Simulation summary

Crystal, Space group, Functional, Remark, Volume [Å³ per atom], experimental value
Ca4Au6In2AlGa7, "I-42m, no. 121", PET-OMat-S (machine-learned potential), -, 21.4, -
Zn3Cd3S2SeTe3, Cm, r2SCAN, -, 27.4, -
PbHgSn2Se4, "Cccm, no. 66", PET-OMAD-S (machine-learned potential), -, 25.9, -
YbPd3, "Pm-3m, no. 221", r2SCAN, doubtful, 17.0, volume 16.66 Å³/atom (diffraction)
KAuC2, "P4/mmm, no. 123", PET-OMat-S (machine-learned potential), -, 24.7, -
Ru2CuAl3, "Pmma, no. 51", PET-OMAD-S (machine-learned potential), -, 13.1, -
SrCaCuN, Cmcm, r2SCAN, -, 21.4, -
ZrGe3, Cmcm, PBEsol+D3(BJ), -, 17.3, -
Mo3W3Si2, "R32, no. 155", AM05, -, 14.5, -
TaNb3Ru4, "I4/mmm, no. 139", MACE-MPA-0 (machine-learned potential), -, 16.0, -
Pd2Ni6N, "Fm-3m, no. 225", PBEsol, -, 10.8, -
Pt2SeS3, "P-3m1, no. 164", r²SCAN+D3(BJ), -, 19.2, -
Sr2Cu2GeSi, "P4mm, no. 99", optPBE-vdW, -, 22.6, -
Sr3CoC3N3, "P6_3/m, no. 176", PBEsol, -, 17.2, -
rhombohedral BaBiO3, "R-3, no. 148", MACE-MPA-0 (machine-learned potential), -, 17.2, volume 16.52 Å³/atom (diffraction)
RuNi3Cu2, "P3m1, no. 156", PET-OMat-S (machine-learned potential), -, 11.8, -
Nb4Co3RuAl2, "C2, no. 5", PBEsol, -, 14.6, -
Mg4Ag2InGaS8, "Amm2, no. 38", HSE06, -, 22.9, -
Y4RuNi3, "P4/mmm, no. 123", PBEsol, -, 18.6, -
BaCaPt3Cu, "R3m, no. 160", HSE06, -, 19.6, -
In6AlGaSb8, "Amm2, no. 38", PBEsol+D3, -, 33.0, -
In2AlPSb2, "Pm, no. 6", PET-OMAD-S (machine-learned potential), -, 29.3, -
Nb2VRu6Zn3, Immm, r2SCAN, -, 14.1, -
ScMo5, "Cmmm, no. 65", PBEsol, -, 15.8, -